First-principles data

When La₂NiTiS₆ in Fm-3m is calculated with MACE-MPA-0 (machine-learned potential) (remark: without LO-TO splitting), the top optical phonon is 391 cm⁻¹.

We ran DFT-PBEsol on γ-CuTi-type ZrAg (biaxial ε∥ = -1%, (100) plane) (remark: without LO-TO splitting) and found that its top optical phonon is 216 cm⁻¹.

When SnSi3C4 in P-43m is calculated with DFT-r2SCAN (remark: without LO-TO splitting), the top optical phonon is 808 cm⁻¹.

When Al₄GaP₇N₁₂ in P3m1 is calculated with PET-OMat-S (machine-learned potential) (remark: without LO-TO splitting), the top optical phonon is 1008 cm⁻¹.

We ran DFT-PBE on tungsten diphosphide in P6₃/mmc (remark: without LO-TO splitting) and found that its top optical phonon is 553 cm⁻¹. In experiments on WP2 (C2/m), the highest zone-centre phonon is 508 cm⁻¹ (single crystal, Raman scattering).

When In₃GaN₄ in Pm is calculated with PET-MAD-S 1.6 (machine-learned potential) (remark: without LO-TO splitting), the top optical phonon is 623 cm⁻¹.

When Pb₃SnS₂Se₂ in Pmmm is calculated with DFT-r2SCAN (remark: without LO-TO splitting), the top optical phonon is 197 cm⁻¹.

We ran GFN1-xTB (tight binding) on GaB₃N₂P₂ in Imm2 (biaxial ε∥ = +0.8%, (010) plane) (remark: without LO-TO splitting) and found that its top optical phonon is 1196 cm⁻¹.